Computed values

Formula  Symmetry  Case  experiment  Method  Result
antifluorite dirubidium oxide  -  pressure: 1.5 GPa  -  GW (G₀W₀@HSE06)  calculated smallest valence-to-conduction band gap at the same k-point 4.250 eV
wurtzite CdS  P63mc  +1.5% shear strain between [0001] and [11-20]  unstrained CdS (P63mc): band gap = 2.42 eV  HSE  calculated smallest valence-to-conduction band gap at the same k-point 2.183 eV; total energy per atom referenced to zero strain 0.305 meV/atom; τ 0.243 GPa
trigonal Mg2BaP2O8  P-3  -3% (0001) biaxial strain, out-of-plane dimension fixed  -  HSE03  calculated smallest valence-to-conduction band gap at the same k-point 6.636 eV
Al2SSe2  Cc  -0.5% uniaxial strain along [001]  -  GGA-PBEsol  calculated smallest valence-to-conduction band gap at the same k-point 2.529 eV
MgZnSn2O6  R3  -  -  LDA  calculated smallest valence-to-conduction band gap at the same k-point 1.734 eV
orthorhombic Pb3STe2  Immm  +3% (010) biaxial strain  -  HSE  calculated smallest valence-to-conduction band gap at the same k-point 0.967 eV; orientationally averaged effective hole mass (harmonic average) 0.148 m₀; total energy per atom referenced to zero strain 20.02 meV/atom; average in-plane stress (tensile positive) 3.137 GPa
C7H7NO2S4  P21/c  at 1 GPa  -  HSE06+D3  calculated smallest valence-to-conduction band gap at the same k-point 2.195 eV
B-type scandium(III) oxide  -  pressure: 6 GPa  Sc2O3 (bixbyite, Ia-3) at ambient pressure: band gap = 6.3 eV  r²SCAN  calculated smallest valence-to-conduction band gap at the same k-point 4.373 eV
monoclinic Bi2Si2O7  C2/m  -0.5% (001) biaxial strain  -  GGA-PBEsol  calculated smallest valence-to-conduction band gap at the same k-point 2.413 eV
In3Se2S  P3m1  -  -  optB88-vdW  calculated smallest valence-to-conduction band gap at the same k-point 0.578 eV
tetragonal AlGeTaO6  P42nm  -  -  GGA-PBEsol  calculated smallest valence-to-conduction band gap at the same k-point 1.967 eV
zinc-blende CdSe  F-43m  -  band gap = 1.7 eV (sphalerite, 300 K, direct)  GW (G₀W₀@HSE06)  calculated smallest valence-to-conduction band gap at the same k-point 1.838 eV
tetragonal lanthanum orthophosphate  I41/a  -  LaPO4 (P21/c): optical gap = 8.0 eV (host exciton creation energy near 10 K)  HSE  calculated smallest valence-to-conduction band gap at the same k-point 7.046 eV; orientationally averaged effective hole mass (harmonic average) 2.486 m₀
Cu2ZnGeTe4  I-42m  +0.5% biaxial strain in the (110) plane  -  HSE  calculated smallest valence-to-conduction band gap at the same k-point 0.456 eV
TlSbF8  Amm2  -  -  GGA-PBEsol  calculated smallest valence-to-conduction band gap at the same k-point 1.648 eV
trigonal GaCuP2Se6  P-31c  -  -  B3LYP  calculated smallest valence-to-conduction band gap at the same k-point 1.597 eV
K3Na2AuO2Te  P-4m2  -1% biaxial strain in the (001) plane  -  GGA-PBEsol  calculated smallest valence-to-conduction band gap at the same k-point 1.720 eV
monoclinic SnZn2Cu4GeSe8  C2  pressure: 1.5 GPa  -  TPSSh  calculated smallest valence-to-conduction band gap at the same k-point 0.780 eV
monoclinic BiSbSe3  P21/m  -  -  r²SCAN  calculated smallest valence-to-conduction band gap at the same k-point 0.742 eV
MgSc2SiSe6  R-3  -  -  r²SCAN  calculated smallest valence-to-conduction band gap at the same k-point 0.990 eV
trigonal AlAgBaF6  P312  -  -  HSEsol  calculated smallest valence-to-conduction band gap at the same k-point 4.964 eV; median energy of optical transitions 16.37 eV
monoclinic C2H8N4O3  P21/c  -  -  HSE06+D3(BJ)  calculated smallest valence-to-conduction band gap at the same k-point 7.089 eV
monoclinic MoMgCa2O6  C2/m  -  -  PBE0  calculated smallest valence-to-conduction band gap at the same k-point 4.482 eV; median energy of optical transitions 9.805 eV
trigonal AlInScN3  P3m1  +1.2% strain applied along the [0001] axis  -  HSE  calculated smallest valence-to-conduction band gap at the same k-point 1.934 eV